Task: estimate the r²SCAN result for CsGaBr6 in P1.
Answer: bulk modulus K 5 GPa

Task: estimate the MACE-MPA-0 (machine-learned potential) result for TaMoPt4 in Pmmm.
Answer: bulk modulus K 265 GPa

Q: What does MS2 give for lanthanum cobaltite (LaCoO3) in R-3c (+1% biaxial strain in the (0001) plane)?
A: The mean atomic volume is 11.1 Å^3/atom.
Measurements on unstrained LaCoO3 (Pm-3m) find a volume of 11.15 Å³/atom (diffraction).

Task: estimate the GGA-PBEsol result for Li3PdGa2Al3 in P-62m.
Answer: G_Hill 37.34 GPa, Hill-averaged Young's modulus 95.28 GPa, elastic modulus C11 144.9 GPa, elastic modulus C12 39.73 GPa, elastic modulus C13 37.48 GPa and elastic modulus C33 120.3 GPa

Task: estimate the MS-PBEl result for TaRu3 in Pmm2 (on the lattice of CrRu3).
Answer: electronic density of states near the Fermi level (within about 0.2 eV) 0.944 states/eV per atom and average v_F 4.047 10⁵ m/s

Q: What does r²SCAN give for WAl4 in I4/m (remark: doubtful: the cell is unstable against strain in DFT)?
A: The elastic modulus C11 is 145.9 GPa, the elastic modulus C12 is 180.9 GPa, the elastic modulus C13 is 98.69 GPa, the elastic modulus C33 is 222.6 GPa and the elastic modulus C44 is 60.84 GPa.

Task: estimate the HSE result for YScSe2O6F2 in Pm (+0.8% biaxial strain in the (010) plane).
Answer: calculated smallest valence-to-conduction band gap at the same k-point 5.339 eV

Q: What does r²SCAN+SOC give for Ca2MgAsN in P4/mmm?
A: The mean atomic volume is 19.2 Å^3/atom.

Task: estimate the LDA result for Hf2Al2C in R-3m.
Answer: electronic density of states near the Fermi level (within about 0.2 eV) 0.580 states/eV per atom

Task: estimate the LDA result for C10H8I2N2Pt in C2/c (at 2 GPa).
Answer: directionally averaged hole effective mass (harmonic mean) 2.302 m0

Task: estimate the GGA-PBEsol result for BaAg2Ga3 in P6/mmm.
Answer: mean atomic volume 20.8 Å^3/atom

Task: estimate the SCAN result for ordered In0.5Al0.5As0.5Sb0.5 in P4/mmm (on the lattice of InGaAsSb).
Answer: electronic density of states near the Fermi level (within about 0.2 eV) 0.543 states/eV per atom and average v_F 7.353 10⁵ m/s

Q: What does r²SCAN give for ordered In0.5Al1.5O3 in C2/m?
A: The mean atomic volume is 10.7 Å^3/atom.

Q: What does r²SCAN give for HfZrTiNi4As3P in Pm (-2% biaxial strain in the (001) plane) (remark: doubtful: the average over energy may be far from the value at the Fermi level itself, and can even change the other way)?
A: The electronic density of states near the Fermi level (within about 0.4 eV) is 0.365 states/eV per atom.

Task: estimate the LDA result for KScNb2O6 in I-42m.
Answer: mean atomic volume 11.7 Å^3/atom

Q: What does AM05 give for ReNi7 in Fm-3m?
A: The calculated energy gap is 0.00 eV.